DFT results

We ran r2SCAN+rVV10 on CaBiO2Cl (space group P21/m) and found that its net magnetization is 0.00 Bohr magnetons per atom.
When Cs2TiI6 (space group Fm-3m) is calculated with an optimally tuned hybrid with spin-orbit coupling, the computed energy band gap is 2.64 eV. Measurements on it find an optical gap of 1.02 eV (powder, indirect optical onset).
When MnV3O(OH)10·H2O (space group P1) is calculated with r2SCAN+U+rVV10, the net magnetization is 0.36 Bohr magnetons per atom.
When CuCl (space group P-43m) is calculated with r2SCAN+rVV10, the ΔE_f is -0.55 eV/atom. As measured, CuCl (nantokite, F-43m) has a formation enthalpy of -137.2 kJ/mol (298 K).
We ran r²SCAN on SmCu2O4 (space group C2/c) (remark: 4f levels left out) and found that its computed min. direct gap is 0.43 eV.
We ran r²SCAN on NiZnAs (space group F-43m) and found that its theoretical density is 7.47 g/cm³, its energy above the convex hull of competing phases is 2 meV per atom, its cohesive energy (E_coh) is 3.25 eV/atom and its density of states at the Fermi level is 0.45 per eV per atom.
When MgAu2Al (space group Fm-3m) is calculated with GGA-PBE, the net magnetization is 0.00 Bohr magnetons per atom.
We ran DD-r2SCANH with spin-orbit coupling on Ra2BaTeO6 (space group Fm-3m) and found that its energy by which the lowest direct gap exceeds the band gap with the DD-r2SCANH functional is 0.00 eV.